DFT results

[PBE] HfV2O6 (C222), -2% biaxial strain in the (100) plane: magnetization M = 0.2 μ_B/atom
[PBE+U] MgNiMn3O8 (No. 166): magnetization M = 0.0 μ_B/atom
[vdW-DF] MoPF (No. 187): magnetization M = 0.1 μ_B/atom
[PBE] TiCo2Bi (No. 225): magnetization M = 0.5 μ_B/atom
[LDA] Co2AgCu3 (No. 6), constrained to the Pt2AgCu3 lattice: magnetization M = 0.5 μ_B/atom
[LDA] NiO, 2D sheet, constrained to the SnO lattice: magnetization M = 0.0 μ_B/atom
[r2SCAN+rVV10] Mn2IrCu (No. 12), constrained to the Mn2IrPd lattice: magnetization M = 0.0 μ_B/atom
[optB88-vdW] L12 FePd3 (Pm-3m): magnetization M = 1.0 μ_B/atom; vs lab value: saturation moment per atom 1.1 μB (Cu3Au type, polycrystal, atomically ordered, extrapolated to 0 K, magnetisation)
[PBE] Co (Fm-3m): magnetization M = 1.6 μ_B/atom; vs lab value: saturation moment per atom 1.7 μB (close-packed cubic)
[PBE+U] LaCoO3 (No. 74), FM: magnetization M = 0.7 μ_B/atom; vs lab value: LaCoO3 (phase not stated): saturation moment per atom 0.14 μB (epitaxial film under tensile strain)
[r2SCAN] FeNbSe4 (No. 10): magnetization M = 0.4 μ_B/atom
[mBJ] PbBiFeTiO6 (No. 44): magnetization M = 0.5 μ_B/atom
[vdW-DF-C09] TaMnB2 (Amm2), +0.75% biaxial strain in the (010) plane: magnetization M = 0.4 μ_B/atom
[r2SCAN+rVV10] L12 Pt3Mn (No. 221), FM: magnetization M = 1.2 μ_B/atom; vs lab value: Pt3Mn (Pm-3m): net moment 1.01 μB/atom (give or take 0.08, on a bulk sample)
[HSEsol] FeO (No. 119), at 6 GPa: magnetization M = 0.0 μ_B/atom
[RPBE] Fe2BSb (No. 4), (001) plane strained biaxially by +2.25%: magnetization M = 0.9 μ_B/atom
[r2SCAN] LiRu2Tl (No. 139): magnetization M = 0.8 μ_B/atom
[HSE06] K2MnF6 (Fm-3m), on the lattice of Rb2MnF6: magnetization M = 0.3 μ_B/atom
[PBE] CaMg4Fe (No. 51): magnetization M = 0.0 μ_B/atom
[HSE06] KAgVF6 (No. 216): magnetization M = 0.1 μ_B/atom
[PBE+U] FeSb2F12 (I-42d): magnetization M = 0.3 μ_B/atom
[PBE] Co3Fe (C2/m): magnetization M = 1.9 μ_B/atom
[PBEsol] Li12ReMoN8 (P-4m2): magnetization M = 0.0 μ_B/atom
[PBE] Ba2ZrFeO6 (No. 225) (remark: doubtful): magnetization M = 0.2 μ_B/atom
[PBEsol] VPd3Ni2SiGe2 (No. 6), (001) plane strained biaxially by -1.2%: magnetization M = 0.1 μ_B/atom
[TPSS] HfWTi2O8 (No. 21): magnetization M = 0.1 μ_B/atom
[PBEsol] Cu3Mn3AsSb2 (No. 156): magnetization M = 1.4 μ_B/atom
[RPBE] RuRhCo2 (No. 65), +1.6% biaxial strain parallel to (001), zero out-of-plane strain: magnetization M = 0.6 μ_B/atom
[PBE] CaMn2Ge2 (No. 139): magnetization M = 0.9 μ_B/atom
[PBE] WVS2Te2 (No. 156): magnetization M = 0.1 μ_B/atom
[PBE+U] Cs3LuV2O8 (No. 164): magnetization M = 0.0 μ_B/atom
[rev-vdW-DF2] MoVS4 (No. 187): magnetization M = 0.1 μ_B/atom